{"compound": "MgF2", "space_group": "P-31m", "method": "r2SCAN meta-GGA", "magnetic moment [μB per atom]": 0.00}
{"compound": "ordered Sn0.5Ge0.5O2", "space_group": "P2/c", "method": "r2SCAN meta-GGA", "D_calc [g/cm³]": 6.77, "formation energy with respect to competing phases [meV atom⁻¹]": 35, "cohesive energy [eV per atom]": 4.89}
{"compound": "BeGa2O4", "space_group": "I-42d", "method": "r2SCAN meta-GGA", "D_calc [g/cm³]": 5.02, "formation energy with respect to competing phases [meV atom⁻¹]": 43, "cohesive energy [eV per atom]": 5.28}
{"compound": "orthorhombic perovskite CsCaI3", "system": "ion: Mn2+", "method": "a hybrid's calculation of manganese's light (HSE06 ΔSCF on r2SCAN+U's structure, scaled to measurement)", "Mn²⁺ emission energy [eV]": 2.21}
{"compound": "CuI with a CuBr content of 35% and lithium doping of 10^17.5 cm⁻³, for a growth temperature of 300 °C and an anion share of 1", "method": "VASP (PBEsol with hybrid band edges)", "log10 p (cm^-3)": 18.79, "acceptor level measured from the valence-band edge [eV]": 0.181, "log10 of the compensating charge density in cm⁻³": 18.11}
{"compound": "TlPb2Cl7", "space_group": "C2/m", "method": "r2SCAN meta-GGA", "electronic part of the relative permittivity at the r²SCAN level": 4.42}
{"compound": "SiGe grown at 900 °C with 15% Ge and B doping of 10^20 cm⁻³", "method": "VASP (PBEsol)", "log10 p (cm^-3)": 20.00, "log₁₀ solid solubility (cm⁻³)": 19.62, "chemical-potential supersaturation [eV]": 0.113}
{"compound": "PbCu2SiS4", "space_group": "P3121", "method": "r2SCAN+rVV10", "effective hole mass mh* along the direction of largest mass [m₀]": 5.38, "vertical energy spacing from the valence band edge to the next band below [eV]": 0.22, "minimum interband spacing to the next-higher band over near-edge electron states [eV]": 0.00, "minimum splitting between the top two valence bands near the VBM [eV]": 0.00, "splitting between the spin-up and spin-down conduction band minima [eV]": 0.00, "abs(Ev↑ − Ev↓) [eV]": 0.00}
{"compound": "[OV]⁰ point defect in the 3C polytype of SiC at (+0.8, +0.8, 0) percent strain", "method": "Our DFT code (r2SCAN)", "zero-phonon line (ZPL) [eV]": 1.377, "Stark-effect dipole Δpz [D]": -1.62}
{"compound": "CaMg2As2", "space_group": "P-3m1", "method": "HSE06 hybrid DFT", "computed smallest direct gap [eV]": 2.48}
{"compound": "4H polytype of SiC containing 10^18.8 Al dopant atoms/cm³ after growth at 1350 °C in a 10^−1 bar hydrogen ambient with anion share 1", "method": "HSE06 defect energies in mass action", "remark": "hydrogen from H2 or its compound with the anion, whichever gives it the lower chemical potential", "log10 p (cm^-3)": 17.65, "log10 of the compensating charge density in cm⁻³": 14.15, "chemical-potential supersaturation [eV]": -0.0883}
{"compound": "HfZrSn", "space_group": "I4/mmm", "method": "r2SCAN meta-GGA", "volume [A^3/atom]": 22.6}
{"compound": "InSbO4", "space_group": "P21212", "method": "optB86b-vdW", "D_calc [g/cm³]": 6.79, "formation energy with respect to competing phases [meV atom⁻¹]": 29, "experiment": "InSbO4 (monoclinic): density = 6.89 g/cm³"}
{"compound": "PuCoSb2", "space_group": "P4/nmm", "method": "r2SCAN meta-GGA", "D_calc [g/cm³]": 9.90, "formation energy with respect to competing phases [meV atom⁻¹]": 17, "cohesive energy [eV per atom]": 3.81, "DOS at the Fermi level [per eV per atom]": 0.56}
{"compound": "ZrS", "space_group": "P4/nmm", "method": "DFT (PBE)", "computed Eg [eV]": 0.00, "experiment": "ZrS (NaCl type, Fm-3m): band gap = 0 eV (a metal, no gap)"}
{"compound": "C dopant in Al43Ga3In2N48 under an applied strain of +2%", "method": "HSE (32% exact exchange)", "energy referenced to the fully relaxed bulk binaries [meV per cation]": 36}